Calculations on monoclinic perovskite bismuth manganite in C2/c, #15 with r2SCAN+U yield an energy above competing phases of 22 meV/atom.

With DFT-PBEsol, we obtain for Na11Pt2Au7 in Cm a density of 8.14 g/cm³ and a states at Fermi level of 0.27 per eV per atom.

With r2SCAN+U, we obtain for TiRbF5 in P21, #4 an energy above competing phases of -6 meV/atom.

With DFT-r2SCAN, we obtain for CoOsAs4 in C2/m a formation energy of -0.3 eV per atom.

Calculations on NbTaO4I2 in P21/m, #11 with DFT-HSE06 yield a calculated least direct gap of 1.84 eV.

Calculations on Fe4O3F5 in Cmcm with r2SCAN+U yield a volume of 11 Å³ per atom.

With r2SCAN+rVV10, we obtain for MgAgCsI4 in I222, #23 a calculated band gap of 3.7 eV.

Calculations on MoOsIr in P2/m with DFT-r2SCAN yield a net magnetic moment of 0.0 μB per atom.

With DFT-r2SCAN, we obtain for hollandite Cr4RbO8 a formation energy of -2.3 eV per atom.

Calculations on Hf2ScRbO6 in P-3m1, #164 with DFT-HSE06 yield a calculated band gap of 5.3 eV.

Calculations on HfScAcBaO6 in P1, #1 with DFT-r2SCAN yield a volume of 14 Å³ per atom.

Calculations on HfCs2S3 in C2/m, #12 (spin-unpolarized) with DFT-r2SCAN yield a volume of 30 Å³ per atom.

With HSEsol, we obtain for NaBaScP2 in I-4m2 a net magnetic moment of 0.0 μB per atom.

With r2SCAN+U, we obtain for V4MnO5 in P-1, #2 a net magnetic moment of 0.0 μB per atom.

With r2SCAN+U, we obtain for VTi2O6 in I41/amd, #141 (remark: the magnetic order is undecided) a largest atomic moment of 0.84 μB, a magnetisation of 0.11 T, a size of the spin polarisation at Fermi level of 100 % and a lead of parallel spins over the best other order of 0.0 meV per magnetic atom.

With DFT-r2SCAN, we obtain for AlAgLu in P-62m, #189 a formation energy of -0.4 eV per atom.

With DFT-r2SCAN, we obtain for CoAs2O6 in P-31m, #162 a net magnetic moment of 0.0 μB per atom.

Calculations on Co2Na3O5 in P-1, #2 with r2SCAN+U yield a density of 4.50 g/cm³.

Calculations on silica (SiO2) in I4/mcm, #140 with DFT-PBE yield a volume of 15 Å³ per atom. Experiment gives SiO2 (P3221) a volume of 13.03 Å³/atom (diffraction).

With DFT-HSE06, we obtain for TaTiAlO6 in P42nm, #102 a formation energy of -3.1 eV per atom.

With DFT-r2SCAN, we obtain for GaNi4Mn in Cmcm, #63 a calculated band gap of 0.0 eV.

Calculations on RbZnSb2 in P4/nmm with r2SCAN+rVV10 yield a density of 5.17 g/cm³, an energy above competing phases of 54 meV/atom, a cohesive energy of 2.34 eV/atom and a states at Fermi level of 0.29 per eV per atom.

With DFT-r2SCAN, we obtain for AlCoTh in Pnma, #62 (spin-unpolarized) a density of 9.37 g/cm³, a cohesive energy of 5.14 eV/atom and a states at Fermi level of 0.669 per eV per atom.

With DFT-r2SCAN, we obtain for Re2WLu in Pm-3m, #221 (spin-unpolarized) a density of 18.04 g/cm³, a cohesive energy of 6.80 eV/atom and a states at Fermi level of 0.67 per eV per atom.

Calculations on P2H4S in Cmcm, #63 with r2SCAN+D4 yield a formation energy of -0.1 eV per atom.

Calculations on GaRbSi3As4 in Cm, #8 with DFT-r2SCAN yield a volume of 27 Å³ per atom.

Calculations on Au2TlKSe4 in P4/m, #83 with r2SCAN+rVV10 yield a density of 7.37 g/cm³ and a cohesive energy of 3.18 eV/atom.

With DFT-r2SCAN, we obtain for ScHf2Hg2 in I4/mmm a shear modulus of 44 GPa and a Young's modulus of 116 GPa.

With r2SCAN fit to orders, we obtain for pseudo-hollandite Cr5TlSe8 a magnon bandwidth by the fit to orders of 71 meV, a Curie-Weiss temperature by the fit to orders of 240 K and a spin-wave stiffness by the fit to orders of 71 meV Å².

With DFT-HSE06, we obtain for Rb2SiH6 in Fm-3m a calculated least direct gap of 3.66 eV.

Calculations on thallium tetrachlorogallate (TlGaCl4) in I41/a, #88 with optB86b-vdW yield a formation energy of -1.3 eV per atom.

Calculations on B-type thulium(III) oxide with DFT-PBEsol yield a volume of 13 Å³ per atom. In experiments on Tm2O3 (Ia-3), the volume is 14.43 Å³/atom (diffraction).